La₅ScIn₂N₂ [No. 139]
functional: SevenNet-0 (machine-learned potential)
remark: without LO-TO splitting
top optical phonon: 471 cm-1

Al₅P₂As₂Sb [No. 160]
functional: GFN1-xTB (tight binding)
remark: without LO-TO splitting
top optical phonon: 460 cm-1

IrBiTe [Pca21]
functional: PBEsol
remark: without LO-TO splitting
top optical phonon: 192 cm-1

In3Ga2Tl2P7 [R3m]
functional: PBEsol
remark: without LO-TO splitting
top optical phonon: 354 cm-1

MgZn4Se5 [I-4]
functional: SevenNet-l3i5 (machine-learned potential)
remark: without LO-TO splitting
top optical phonon: 271 cm-1

AgMgBO₃ [No. 2]
functional: PBEsol
remark: without LO-TO splitting
top optical phonon: 1246 cm-1

Ba₂Zn₂As₂O [No. 139]
functional: r2SCAN
remark: without LO-TO splitting
top optical phonon: 369 cm-1

HfIrSn [No. 216]
functional: vdW-DF2
remark: without LO-TO splitting
top optical phonon: 134 cm-1

CdSnZn₂Te₄ [No. 12], under biaxial strain of +3% in the (010) plane
functional: r2SCAN
remark: without LO-TO splitting
top optical phonon: 138 cm-1

Zn₆S₂SeTe₃ [No. 156]
functional: PBEsol
remark: without LO-TO splitting
top optical phonon: 322 cm-1

Al2In2N2PAs [Pmm2], +2% biaxial strain in the (100) plane
functional: r2SCAN
remark: without LO-TO splitting
top optical phonon: 521 cm-1

L10 VIr, [110]–[001] shear strain: +1.8%
functional: PBEsol+D3(BJ)-ATM
remark: without LO-TO splitting
top optical phonon: 262 cm-1

GaAl₅Sb₆ [No. 21]
functional: r2SCAN
remark: without LO-TO splitting
top optical phonon: 340 cm-1

LuInSe₂ [No. 160], under biaxial strain of +0.5% in the (0001) plane
functional: PET-MAD-S 1.6 (machine-learned potential)
remark: without LO-TO splitting
top optical phonon: 165 cm-1

RbNa2CuO2 [I4/mmm]
functional: r2SCAN
remark: without LO-TO splitting
top optical phonon: 625 cm-1

Ba3Sn2O7 [Cmmm], +2% biaxial strain in the (001) plane, other dimensions held
functional: PBEsol
remark: without LO-TO splitting
top optical phonon: 676 cm-1

ordered In₀.₆Al₀.₄As [No. 160], at p = 3 GPa
functional: HSE06
remark: without LO-TO splitting
top optical phonon: 385 cm-1

zinc blende BN
functional: GFN1-xTB (tight binding)
remark: without LO-TO splitting
top optical phonon: 1007 cm-1
experiment: highest zone-centre phonon 1056 cm⁻¹ (zinc blende (cubic), Raman scattering)

ordered Mo₁.₅W₀.₅N [No. 25], -1% uniaxial deformation along [001]
functional: PBEsol
remark: without LO-TO splitting
top optical phonon: 605 cm-1

KBrCl₂ [No. 166], using the RbBrCl₂ cell parameters
functional: vdW-DF-cx
remark: without LO-TO splitting
top optical phonon: 259 cm-1

Sc₄La [No. 87]
functional: PET-MAD-S 1.6 (machine-learned potential)
remark: without LO-TO splitting
top optical phonon: 171 cm-1

Ti₂Ru₃RhAl₂ [No. 119]
functional: PET-MAD-S 1.6 (machine-learned potential)
remark: without LO-TO splitting
top optical phonon: 366 cm-1

Cu₂Au₂Ag [No. 15], under biaxial strain of +0.75% in the (001) plane
functional: EAM (force field)
remark: without LO-TO splitting
top optical phonon: 198 cm-1

K₂NbSbO₆ [No. 225]
functional: PBEsol
remark: without LO-TO splitting
top optical phonon: 853 cm-1

NbPtAl [F-43m]
functional: PET-MAD-S 1.6 (machine-learned potential)
remark: without LO-TO splitting
top optical phonon: 291 cm-1

Au2ZnSb [R3m]
functional: MACE-MPA-0 (machine-learned potential)
remark: without LO-TO splitting
top optical phonon: 136 cm-1

Sr₂Fe₂OS₂Cl₂ [No. 139], -2% uniaxial deformation along [001]
functional: PBEsol
remark: without LO-TO splitting
top optical phonon: 346 cm-1

Ag2ZnSnTe4 [I-4]
functional: SOGGA
remark: without LO-TO splitting
top optical phonon: 181 cm-1

AuC₂N₃ [No. 63], (001) in-plane biaxial strain of +2.4%, no out-of-plane cell relaxation
functional: r2SCAN+D3(BJ)
remark: without LO-TO splitting
top optical phonon: 2430 cm-1

CuSn₂GaO₄ [No. 12], +3% uniaxial deformation along [001]
functional: PBEsol
remark: without LO-TO splitting
top optical phonon: 629 cm-1

Fe2BiSbO8 [Immm]
functional: SevenNet-0 (machine-learned potential)
remark: without LO-TO splitting
top optical phonon: 644 cm-1

K2NiF4-type Rb₂ZnF₄ [No. 139]
functional: PBEsol
remark: without LO-TO splitting
top optical phonon: 370 cm-1